Calculated properties

Task: estimate the HSE06+D3 result for I2Br [C2, #5] (+1% [100] uniaxial strain) (remark: doubtful: it relaxed to a cell whose proportions differ from the given one's by over 8%).
Answer: mean atomic volume 45.8 Å³/atom

Task: estimate the r2SCAN+rVV10 result for C18H12F4 [P-1, #2] (remark: doubtful).
Answer: mh* (harmonic average over directions) 0.546 mₑ

Task: estimate the r2SCAN result for Nb4Ga3 [I4/mmm, #139].
Answer: heat of formation -0.20 eV/atom

Task: estimate the LDA (VWN) result for infinite-layer YNiO2 [P4/mmm].
Answer: N(E) within ~0.2 eV of EF 0.316 states/eV per atom and Fermi velocity averaged over the Fermi surface 5.043 10⁵ m/s

Q: What does PET-OMat-S (machine-learned potential) give for Pb4CdSe2Te3 [I4mm, #107] (remark: without LO-TO splitting)?
A: The ω_max(Γ) is 131 1/cm.

Task: estimate the HSE06 result for SrCu2O2 [I4_1/amd, #141] ((100) in-plane biaxial strain of +1%).
Answer: c-axis length 9.932 Å, mass per unit volume 5.453 g/cm³, average nearest-neighbour interatomic distance 1.976 Å, shortest bond length from O to its first coordination sphere 1.848 Å, maximum first-shell O–neighbour separation r_max 1.855 Å and εzz (z normal to the (100) plane) -0.962 %
When unstrained SrCu2O2 (I41/amd) is measured, a = 5.469, c = 9.826 Å (powder) and the density is 5.51 g/cm³ (single crystal, direct density measurement).

Task: estimate the AM05 result for Pd2Au2In3Sn [Pmm2] (remark: doubtful: it includes the strain energy of another functional's geometry).
Answer: heat of formation -0.32 eV/atom

Q: What does BEEF-vdW give for Sn [C2/m, #12]?
A: The mean atomic volume is 40.6 Å³/atom.
Measurements on Sn (I41/amd) find a volume of 27.06 Å³/atom (298 K, diffraction).

Q: What does HSE06+D3 give for C6H4S4 [P-1]?
A: The calculated E_gap is 2.74 eV.

Task: estimate the MEAM (force field) result for MnFe5Ni2 [I4/mmm, #139].
Answer: lowest zone-centre optic mode frequency (negative when imaginary) 43.89 1/cm

Task: estimate the PBEsol result for CaC4O4 [I4_1/amd, #141].
Answer: mean atomic volume 13.5 Å³/atom

Q: What does MACE-MPA-0 (machine-learned potential) give for ZrSn3S7Se [R3m, #160] (remark: without LO-TO splitting)?
A: The ω_max(Γ) is 314 1/cm.

Task: estimate the SCAN result for TiPt2Al [P4/mmm, #123] ((001) in-plane biaxial strain of -2%).
Answer: N(E) within ~0.2 eV of EF 0.467 states/eV per atom, Fermi velocity averaged over the Fermi surface 4.736 10⁵ m/s and avg. in-plane stress (+ = tension) -5.223 GPa

Q: What does r2SCAN+D3(BJ) give for YHI2 [P6_3/mmc, #194]?
A: The CBM effective mass is 0.77 mₑ.

Task: estimate the HSE06 result for BaNiCu2 [R3m, #160] (remark: doubtful: it includes the strain energy of another functional's geometry).
Answer: heat of formation 0.00 eV/atom

Task: estimate the EAM (force field) result for Au3Ag7 [C2/m, #12].
Answer: lowest zone-centre optic mode frequency (negative when imaginary) 51.04 1/cm

Q: What does HSE06 give for θ-Al2O3 [C2/m] (+3.6% uniaxial strain along [100])?
A: The maximum first-shell O–neighbour separation r_max is 1.996 Å and the average strain perpendicular to the loading direction is -0.957 %.

Q: What does r2SCAN+D4 give for Ga3AlN3As [Pm]?
A: The calculated E_gap is 0.00 eV.

Q: What does PBEsol give for Cr2C [Fddd] (-3% biaxial strain in the (001) plane)?
A: The N(E) within ~0.4 eV of EF is 0.734 states/eV per atom, the strain-induced change in total energy is 36.30 meV atom⁻¹ and the avg. in-plane stress (+ = tension) is -22.79 GPa.

Task: estimate the HSE06 result for Nb2VPt [P4_2/mmc, #131] (spins antiparallel between neighbouring (001) planes).
Answer: N(E) within ~0.4 eV of EF 0.540 states/eV per atom, max. atomic spin moment ms 1.968 μB and relative energy vs. FM start -269.3 meV per V atom

Q: What does rSCAN give for CsGaSe2 [C2/c, #15]?
A: The mh* (harmonic average over directions) is 1.530 mₑ.

Task: estimate the r2SCAN result for K2TaNbO6 [Cm, #8].
Answer: lowest zone-centre optic mode frequency (negative when imaginary) 83.68 1/cm, direction-averaged optical dielectric constant 4.887 and static refractive index n(0) averaged over directions 2.211
When KTa0.5Nb0.5O3 (alloy) is measured, the refractive index is 2.275 (film, at 488 nm).

Task: estimate the HSE06 result for CaC2-III [C2/m, #12].
Answer: CBM effective mass 0.49 mₑ

Task: estimate the SevenNet-l3i5 (machine-learned potential) result for VCo3B2 [P6/mmm].
Answer: mean atomic volume 9.3 Å³/atom